DFT results

| Crystal | Symmetry | Case | Functional | Remark | Result | expt. |
|---|---|---|---|---|---|---|
| filled beta-cristobalite-type CsTaN2 | Fd-3m | - | HSE06 hybrid DFT | - | calculated electronic band gap 3.1 eV | band gap = 2.2 eV (powder, diffuse reflectance) |
| dreyerite (bismuth orthovanadate) | - | (001) biaxial strain, ε = +2.4% | DFT (PBEsol) | - | electron effective mass m* 1.32 m_e | - |
| tin(II) sulfide (SnS) | Pm3̄m | - | DFT (PBEsol) | - | mean atomic volume 21 Å^3/atom | SnS (Pnma): volume = 24.54 Å³/atom (diffraction) |
| LaY2O4I | P4/mmm | on the lattice of LaBi2O4I | DFT (PBEsol) | - | elastic constant C11 165.3 GPa; elastic constant C12 54.59 GPa; elastic constant C13 15.34 GPa; elastic constant C33 64.64 GPa; elastic constant C44 -3.53 GPa | - |
| calcium nickel bromide (CaNiBr₆) | R3̄ | - | r2SCAN meta-GGA | - | B0 27 GPa | - |
| ZrTiW2C3 | Cm | - | PET-OMat-S (machine-learned potential) | - | lowest Γ-point phonon frequency excluding acoustic modes (imaginary reported as negative) 148.5 1/cm | - |
| magnesium cadmium zinc sulfide (Mg₂Cd₂Zn₃S₇) | Cm | - | MACE-MPA-0 (machine-learned potential) | - | lowest Γ-point phonon frequency excluding acoustic modes (imaginary reported as negative) 36.87 1/cm | - |
| CdAg₂SiS₂Se₂ | C2 | (001) biaxial strain, ε = +1.6% | PBEsol+D3(BJ) | - | calculated electronic band gap 0.7 eV | - |
| CaPdSn | P21/c | - | HSE06 hybrid DFT | - | heat of formation -0.8 eV atom⁻¹ | - |
| CuGe2O5 | P-1 | on the lattice of CdGe2O5 | HSE06 hybrid DFT | - | calculated electronic band gap 3.0 eV | - |
| BaAg₂ intermetallic | Cmmm | - | DFT (PBEsol) | - | mean atomic volume 28 Å^3/atom | BaAg2 (Imma): volume = 27.99 Å³/atom (293 K, diffraction) |
| Sc₄Sb₂PSe | P4/mmm | - | DFT (PBEsol) | without LO-TO splitting | top zone-centre optical mode 283 1/cm | - |
| lithium ytterbium lutetium fluoride (Li₂YbLuF₈) | I4̄ | - | SevenNet-0 (machine-learned potential) | - | heat of formation -3.4 eV atom⁻¹ | - |
| TiRuRhAl | F-43m | - | DFT (PBEsol) | - | B0 228 GPa | - |
| Ti8Co7Ir | I4/mmm | at 8 GPa | r2SCAN meta-GGA | - | net magnetization 0.4 Bohr magnetons per atom | - |
| PuRu2 | Fd-3m | - | DFT (PBEsol) | - | net magnetization 1.4 Bohr magnetons per atom | - |
| IrBaSiO₆ | P312 | +2.25% shear, axes [0001] and [112̄0] | v2-sregTM | - | DOS within ~0.2 eV of EF 0.342 states/eV per atom; spin polarization P close to the Fermi level 43.45 %; maximum spin magnetic moment on a single atom 1.361 μ_B | - |
| K₂BaGeSSe₃ | P1 | - | DFT-LDA | - | electron effective mass m* 0.29 m_e | - |
| La₄Zn₂Al intermetallic | R3̄m | - | AM05 | doubtful: it includes the strain energy of another functional's geometry | heat of formation -0.2 eV atom⁻¹ | - |
| C₄H₅N₃O₂ | P1 | at 6 gigapascals | HSE06+D3(BJ) | - | lowest Γ-point phonon frequency excluding acoustic modes (imaginary reported as negative) 119.3 1/cm | - |
| ordered CdSe₀.₅S₀.₂₅Te₀.₂₅ | Cm | - | HSE06@PBE | - | calculated electronic band gap 1.0 eV | - |
| Mn₃Mg₂S₂Te₃ | R3m | - | DFT (PBEsol) | - | heat of formation -0.4 eV atom⁻¹ | - |
| yttrium scandium aluminum nitride (YSc₂Al₂N₅) | C2/m | (001) biaxial strain, ε = +0.5% | PET-OMat-S (machine-learned potential) | - | strain energy Es 0.739 meV per atom; ⟨σ∥⟩ (tension positive) 2.140 GPa | - |
| BaLi₂GeO₄ | I4̄2m | - | DFT-LDA | - | mean atomic volume 13 Å^3/atom | - |